Computed values

CdSiP2 in I-42d | rev-vdW-DF2 | bulk modulus B<sub>0</sub> 78 GPa; vs measured: bulk modulus = 97 GPa (chalcopyrite)
Zr5Pb3 in P63/mcm | revPBE | E<sub>f</sub> -0.2 eV atom⁻¹; vs measured: formation enthalpy = -404 kJ/mol (give or take 0.032, by direct synthesis calorimetry)
Ta<sub>2</sub>K<sub>3</sub>AsSe<sub>11</sub> in Cc | r2SCAN+rVV10 | cohesive energy per atom 3.92 eV atom⁻¹
zircon-type LuPO<sub>4</sub> | PBE0 | lattice parameter a 6.825 Å | cell parameter along the c axis 5.953 Å; vs measured: a = 6.792, c = 5.954 Å (zircon)